DFT results

Th3P4-type La$_{3}$S$_{4}$ was studied in revTPSS, where its shear modulus (isotropic average) equals 35.0 GPa, its polycrystalline elastic modulus E equals 91.8 GPa, its isotropic Poisson ratio ν equals 0.313, its elastic stiffness c11 equals 128 GPa, its elastic stiffness c12 equals 58.2 GPa and its elastic stiffness c13 equals 58.2 GPa.

In experiments on Cr2O3 (R-3c), the refractive index is 2.551 (visible). Within hybrid DFT (HSE06), alpha-Cr$_{2}$O$_{3}$ (remark: of the electrons alone, at long wavelengths) is found to have a n of 2.29 and an optical birefringence of 0.0408.

NiSO4·H2O in C2/c was studied in HSE06+D3 (remark: D3 may have made this false; near a switch in D3), where its elastic stiffness c33 equals 102 GPa, its elastic stiffness c44 equals 37.7 GPa and its elastic stiffness c66 equals 28.6 GPa.

Within DFT-PBE, Ge$_{2}$Na$_{2}$Se$_{6}$Zn in I4/mcm is found to have a ΔH$_{f}$ of -0.62 eV/atom.

In the lab, AlCV2 (P63/mmc) shows a = 2.914, c = 13.19 Å (211 MAX phase). Within revPBE+D3, 211 MAX phase AlCV$_{2}$ is found to have a cell length a of 2.848 Å and a unit cell dimension c of 12.920 Å.

Experiment gives CsAu (Pm-3m) an optical gap of 2.6 eV (optical absorption). CsCl-type CsAu in Pm-3m (on the r2SCAN structure) was studied in G0W0@PBE, where its calculated energy band gap equals 2.31 eV.

Experimentally, S2SbTl (P-1) has a volume of 26.66 Å³/atom (diffraction). weissbergite (S$_{2}$SbTl) was studied in r2SCANh, where its atomic volume equals 28.0 Å³ per atom.

In the lab, CrOCl (Pmmn) shows a = 3.179 Å (on the paper's own axes). Within PBE+D3, CrOCl in Pmmn is found to have a cell length a of 3.162 Å, a unit-cell parameter b of 3.864 Å and a unit cell dimension c of 7.787 Å.